Q: What does r2SCAN give for intermetallic NbZn₂Co (P4/mmm)?
A: The C13 is 115.4 GPa, the C33 is 245.3 GPa, the C44 is 94.98 GPa and the ν_VRH is 0.351.

Task: estimate the r2SCAN result for K2NiBr4 (I4/mmm).
Answer: cell volume per atom 30.6 Å3/atom

Task: estimate the PET-MAD-S 1.6 (machine-learned potential) result for intermetallic MgAg₃ (Pmmn).
Answer: cell volume per atom 17.6 Å3/atom
Experimentally, MgAg3 (Pm-3m) has a volume of 17.34 Å³/atom (diffraction).

Q: What does LAK give for nickel palladium silicide (NiPdSi₂) (Pmc2₁) (remark: doubtful: the average over energy may be far from the value at the Fermi level itself, and can even change the other way)?
A: The density of states within about 0.2 eV of the Fermi energy is 0.256 states/eV per atom.

Task: estimate the HSE06 result for gallium scandium aluminum oxide (Ga₂ScAlO₆) (C2/m).
Answer: mass density 5.050 g/cc, mean nearest-neighbor separation 1.850 Å, lattice parameter a 9.057 Å, cell parameter along the b axis 5.344 Å, c lattice constant 4.857 Å and ∠(a, c) of the conventional cell 120.7 °

Q: What does PET-OMat-S (machine-learned potential) give for MgIrSn2 (Cmcm)?
A: The ΔEf is -0.33 eV/atom.

Task: estimate the HSEsol result for FeRuPt4Ni4 (P4mm) (+1.5% biaxial strain in the (110) plane).
Answer: density of states within about 0.2 eV of the Fermi energy 0.423 states/eV per atom, spin polarization ratio near the Fermi energy -21.95 % and max. atomic spin moment ms 3.421 μ_B

Task: estimate the LDA+SOC result for neptunium platinum germanide (NpPt₂Ge₂) (I4/mmm) (remark: not the ground state).
Answer: magnetization M 0.66 μ_B/atom